{"compound": "MnO3Sr2", "space_group": "C2/m", "method": "CHGNet 0.3.0 (machine-learned potential)", "remark": "doubtful: it relaxed to a cell whose proportions differ from the given one's by over 8%", "cell volume per atom [Å³/atom]": 16}
{"compound": "Ca2LaSe3", "space_group": "Immm", "method": "PBEsol", "cell volume per atom [Å³/atom]": 26}
{"compound": "BaIn2MgPd2", "space_group": "P-3m1", "method": "PET-OMAD-S (machine-learned potential)", "cell volume per atom [Å³/atom]": 24}
{"compound": "Mg4NbO2S3", "space_group": "Cm", "method": "HSE06", "cell volume per atom [Å³/atom]": 14}
{"compound": "GeHf2O8Zr", "space_group": "I-4", "method": "PBEsol", "cell volume per atom [Å³/atom]": 11}
{"compound": "AlAu2Zr", "space_group": "P4/mmm", "method": "MS1", "cell volume per atom [Å³/atom]": 17}
{"compound": "GeInTe2", "space_group": "R-3m", "method": "optB86b-vdW", "cell volume per atom [Å³/atom]": 29}
{"compound": "Ta2V3Mn", "space_group": "R-3m", "method": "PET-OMat-S (machine-learned potential)", "cell volume per atom [Å³/atom]": 15}
{"compound": "Ge2Y", "space_group": "P21/m", "method": "HSE06", "cell volume per atom [Å³/atom]": 21}
{"compound": "BaO2S4Sr5", "space_group": "Cm", "method": "SevenNet-0 (machine-learned potential)", "cell volume per atom [Å³/atom]": 25}
{"compound": "AgAl2LaZn", "space_group": "I-4m2", "method": "r²SCAN", "cell volume per atom [Å³/atom]": 21}
{"compound": "Au4Rh3Ru", "space_group": "C222", "method": "PET-OMat-S (machine-learned potential)", "cell volume per atom [Å³/atom]": 16}
{"compound": "AgLaPbSeTe2", "space_group": "Cmcm", "method": "r²SCAN", "cell volume per atom [Å³/atom]": 30}
{"compound": "BaCu2GeS3Se", "space_group": "P1", "method": "PBEsol", "cell volume per atom [Å³/atom]": 22}
{"compound": "Ge2PtS4Se2", "space_group": "Cm", "method": "rVV10", "cell volume per atom [Å³/atom]": 21}
{"compound": "AlO4V", "space_group": "Cmcm", "method": "LDA", "cell volume per atom [Å³/atom]": 10}
{"compound": "Li3O", "space_group": "P-31m", "method": "PBEsol", "cell volume per atom [Å³/atom]": 14}
{"compound": "MoS2Se2V", "space_group": "P3m1", "system": "at 2 GPa", "method": "LDA", "cell volume per atom [Å³/atom]": 17}
{"compound": "ordered In0.5Al0.5N", "space_group": "R-3m", "system": "at 5 GPa", "method": "SevenNet-0 (machine-learned potential)", "cell volume per atom [Å³/atom]": 10}
{"compound": "SrGe2BrCl5", "space_group": "Cm", "method": "rVV10", "cell volume per atom [Å³/atom]": 28}
{"compound": "CuO4S", "space_group": "I-4", "lab value": "CuO4S (Pnma): volume 11.27 Å³/atom (100 K, diffraction)", "method": "PBEsol", "cell volume per atom [Å³/atom]": 13}
{"compound": "B3 BeSe", "method": "GFN1-xTB (tight binding)", "cell volume per atom [Å³/atom]": 17}
{"compound": "beta-Ga2O3", "space_group": "C2/m", "lab value": "volume 10.44 Å³/atom (273 K, diffraction)", "method": "LDA", "cell volume per atom [Å³/atom]": 10}
{"compound": "Zr5Pt3", "space_group": "P-4m2", "method": "r2SCAN-L", "cell volume per atom [Å³/atom]": 19}